Computed values

Ti2Ag [I4/mmm], at 1.5 GPa | DFT-PBEsol | lattice constant a 2.885 Å | lattice constant c 11.81 Å | density 6.877 g/cm³ | mean distance to the nearest neighbour 2.798 Å [experiment: Ti2Ag (MoSi2 type (C11b), I4/mmm) at ambient pressure: a = 2.96, c = 11.85 Å (converted to the accepted unit cell)]
orthorhombic Pb2HfTiO6 [Pmm2] | DFT-PBEsol | lattice constant a 4.013 Å | lattice constant b 7.930 Å | lattice constant c 4.213 Å | density 9.124 g/cm³ | mean distance to the nearest neighbour 2.036 Å
tetragonal Cd7S5Se2 [I-4m2] | DFT-PBEsol | lattice constant a 4.179 Å | lattice constant c 41.28 Å | density 5.091 g/cm³ | mean distance to the nearest neighbour 2.545 Å | shortest distance from S to its first shell of neighbours 2.531 Å | longest distance from S to its first shell of neighbours 2.535 Å
Pb2SnTiO6 [P4mm], at 3 GPa | DFT-PBEsol | lattice constant a 3.976 Å | lattice constant c 8.072 Å | density 8.811 g/cm³ | mean distance to the nearest neighbour 2.076 Å | shortest distance from Sn to its first shell of neighbours 1.999 Å | longest distance from Sn to its first shell of neighbours 2.196 Å
cristobalite-type BPO4 | DFT-r2SCAN | lattice constant a 4.355 Å | lattice constant c 6.661 Å | density 2.781 g/cm³ | mean distance to the nearest neighbour 1.474 Å [experiment: a = 4.338, c = 6.651 Å (tetragonal, hydrothermally grown), density = 2.804 g/cm³ (tetragonal, X-ray density, grown by chemical transport)]
rhombohedral Ba2CoB6O12 [R-3] | DFT-PBEsol | lattice constant a 7.052 Å | lattice constant c 16.45 Å | density 4.151 g/cm³ | mean distance to the nearest neighbour 1.520 Å [experiment: a = 7.072, c = 16.738 Å (diffraction)]
YScAlN3 [Pmmm] | DFT-PBE | lattice constant a 3.177 Å | lattice constant b 4.663 Å | lattice constant c 9.548 Å | density 4.763 g/cm³ | mean distance to the nearest neighbour 2.195 Å
rhodochrosite (MnCO3) [R-3c], in the ferromagnetic phase | DFT-PBE | lattice constant a 4.818 Å | lattice constant c 15.87 Å | density 3.589 g/cm³ | mean distance to the nearest neighbour 1.482 Å [experiment: MnCO3 (rhodochrosite, R-3c): a = 4.74 Å; MnCO3 (rhombohedral, R-3c): density = 3.7 g/cm³ (single crystal)]
white tin (Sn) | DFT-PBE | lattice constant a 5.930 Å | lattice constant c 3.228 Å | density 6.947 g/cm³ | mean distance to the nearest neighbour 3.073 Å | shortest distance from Sn to another atom 3.073 Å [experiment: a = 5.831, c = 3.182 Å (β, white, tetragonal, 293 K), density = 7.28 g/cm³ (white tin, 293 K)]
Cu3Ti-type Cu3Sn, -0.75% isotropic strain within the (001) plane | DFT (LDA) | lattice constant a 4.177 Å | lattice constant b 5.346 Å | lattice constant c 4.786 Å | density 9.613 g/cm³ | mean distance to the nearest neighbour 2.562 Å | shortest distance from Cu to its first shell of neighbours 2.530 Å [experiment: Cu3Sn (Pmmn): a = 4.32, b = 5.49, c = 4.74 Å (diffraction, on the paper's own axes); unstrained Cu3Sn (orthorhombic Cu3Ti type, Pmmn): density = 8.9 g/cm³]
monoclinic Ba2PbGeF12 [C2/m], uniaxially strained by -1.5% along [010] | DFT-PBEsol | lattice constant a 6.539 Å | lattice constant b 7.349 Å | lattice constant c 10.05 Å | density 5.506 g/cm³ | mean distance to the nearest neighbour 2.045 Å | shortest distance from Ge to its first shell of neighbours 1.812 Å
monoclinic RhPt2Pd2Au3 [P2/m] | DFT-PBE | lattice constant a 4.939 Å | lattice constant b 2.828 Å | lattice constant c 9.397 Å | density 16.66 g/cm³ | mean distance to the nearest neighbour 2.792 Å | β of the conventional cell 100.0 °
orthorhombic NiSi [Pnma], +0.8% isotropic strain within the (001) plane | DFT-PBEsol | lattice constant a 5.122 Å | lattice constant b 3.403 Å | lattice constant c 5.459 Å | density 6.058 g/cm³ | mean distance to the nearest neighbour 2.270 Å | shortest distance from Si to its first shell of neighbours 2.270 Å [experiment: NiSi (Pnma): a = 5.173, b = 3.338, c = 5.605 Å (diffraction, on the paper's own axes); unstrained NiSi (orthorhombic, Pnma): density = 5.92 g/cm³ (theoretical density)]
ZrTi5N6 [C2/m], +2.4% uniaxial strain along [010] | DFT-PBEsol | lattice constant a 13.13 Å | lattice constant b 3.091 Å | lattice constant c 5.993 Å | density 5.813 g/cm³ | mean distance to the nearest neighbour 2.084 Å | shortest distance from Zr to its first shell of neighbours 2.186 Å
rhombohedral LaYAl2O6 [R32], uniaxially strained by -1% along [0001] | DFT-r2SCAN | lattice constant a 5.327 Å | lattice constant c 12.77 Å | density 5.997 g/cm³ | mean distance to the nearest neighbour 1.986 Å | shortest distance from Al to its first shell of neighbours 1.885 Å | longest distance from Al to its first shell of neighbours 1.907 Å
rhombohedral Cs4Ni6AuPb2 [R-3m] | DFT-PBE | lattice constant a 6.514 Å | lattice constant c 29.71 Å
Sn3As2 [Pn-3m], at 1.5 GPa | DFT-PBEsol | lattice constant a 6.621 Å | density 5.788 g/cm³ | mean distance to the nearest neighbour 2.867 Å | shortest distance from Sn to its first shell of neighbours 2.867 Å | longest distance from Sn to its first shell of neighbours 2.867 Å | change in volume -2.922 %
trigonal Au3Cu3Sn5Bi [P3m1], +2.4% isotropic strain within the (0001) plane | DFT-r2SCAN | lattice constant a 4.400 Å | lattice constant c 15.72 Å | density 9.979 g/cm³ | mean distance to the nearest neighbour 2.700 Å | shortest distance from Bi to its first shell of neighbours 2.836 Å | longest distance from Bi to its first shell of neighbours 2.837 Å
4H-SnS2 [P6_3mc] | PBE+D3(BJ) | lattice constant a 3.668 Å | lattice constant c 11.66 Å | density 4.470 g/cm³ | mean distance to the nearest neighbour 2.583 Å | shortest distance from S to its first shell of neighbours 2.582 Å | longest distance from S to its first shell of neighbours 2.584 Å [experiment: a = 3.647, c = 11.811 Å (4-layer polytype); SnS2 (hexagonal, P-3m1): density = 4.5 g/cm³]
CaTiB4C4 [P4/m] | DFT-PBEsol | lattice constant a 5.283 Å | lattice constant c 3.249 Å | density 3.282 g/cm³ | mean distance to the nearest neighbour 1.714 Å
monoclinic GaAlN2 [Cm], Cm ordered phase, 56% dissimilar pairs | DFT-PBE | lattice constant a 11.66 Å | lattice constant b 3.172 Å | lattice constant c 7.520 Å | density 4.626 g/cm³ | mean distance to the nearest neighbour 1.918 Å | β of the conventional cell 105.0 °
AgCu3Se2 [R-3m] | DFT-r2SCAN | lattice constant a 4.093 Å | lattice constant c 20.95 Å | density 7.482 g/cm³ | mean distance to the nearest neighbour 2.548 Å
Mn5Ni3Al5 [R3m] | DFT-PBE | lattice constant a 12.44 Å | lattice constant c 7.573 Å
trigonal Au4Cu5Sn3 [P3m1] | DFT-PBEsol | lattice constant a 4.511 Å | lattice constant c 11.08 Å | density 12.43 g/cm³ | mean distance to the nearest neighbour 2.704 Å
hexagonal NiTe, uniaxially strained by -2% along [0001] | DFT-PBEsol | lattice constant a 3.996 Å | lattice constant c 5.077 Å | density 8.814 g/cm³ | mean distance to the nearest neighbour 2.586 Å | shortest distance from Te to its first shell of neighbours 2.633 Å | longest distance from Te to its first shell of neighbours 2.633 Å [experiment: unstrained NiTe (NiAs type, P63/mmc): density = 8.5 g/cm³ (X-ray density, X-ray powder diffraction); unstrained NiTe (P63/mmc): a = 3.96, c = 5.35 Å (293 K)]
rhombohedral Yb2RbTlS2Se2 [R3m], -3.6% isotropic strain within the (0001) plane | DFT-PBEsol | lattice constant a 3.895 Å | lattice constant c 46.13 Å | density 7.053 g/cm³ | mean distance to the nearest neighbour 2.833 Å | shortest distance from Tl to its first shell of neighbours 3.084 Å | longest distance from Tl to its first shell of neighbours 3.132 Å
orthorhombic In3GaSb2P2 [Cmm2], at a pressure of 2 GPa | DFT-PBEsol | lattice constant a 8.458 Å | lattice constant b 8.550 Å | lattice constant c 6.046 Å | density 5.467 g/cm³ | mean distance to the nearest neighbour 2.512 Å | shortest distance from Ga to its first shell of neighbours 2.403 Å
rhombohedral BiNiO3 [R3c], +1% isotropic strain within the (0001) plane | DFT-PBEsol | lattice constant a 5.479 Å | lattice constant c 12.92 Å | density 9.365 g/cm³ | mean distance to the nearest neighbour 2.034 Å | shortest distance from Bi to its first shell of neighbours 2.373 Å | longest distance from Bi to its first shell of neighbours 2.395 Å
RuCoSi4 [R-3m], at 2.5 GPa | DFT-PBEsol | lattice constant a 3.722 Å | lattice constant c 20.16 Å | density 5.609 g/cm³ | mean distance to the nearest neighbour 2.293 Å | shortest distance from Co to its first shell of neighbours 2.241 Å | longest distance from Co to its first shell of neighbours 2.305 Å
rhombohedral Ge3Si [R3m] | DFT-PBE | lattice constant a 4.013 Å | lattice constant c 19.66 Å | density 4.470 g/cm³ | mean distance to the nearest neighbour 2.440 Å
tetragonal ZrTiO4 [I-4m2], -3% isotropic strain within the (001) plane | DFT-PBEsol | lattice constant a 3.769 Å | lattice constant c 10.58 Å | density 4.486 g/cm³ | mean distance to the nearest neighbour 1.964 Å | shortest distance from Ti to its first shell of neighbours 1.934 Å | longest distance from Ti to its first shell of neighbours 1.995 Å [experiment: unstrained ZrTiO4 (orthorhombic, Pbcn): density = 5.15 g/cm³ (theoretical density from unit cell)]
tetragonal KLaZr2O6 [P4/mmm] | DFT-PBEsol | lattice constant a 4.093 Å | lattice constant c 8.306 Å | density 5.446 g/cm³ | mean distance to the nearest neighbour 2.217 Å | shortest distance from Zr to its first shell of neighbours 2.063 Å | longest distance from Zr to its first shell of neighbours 2.090 Å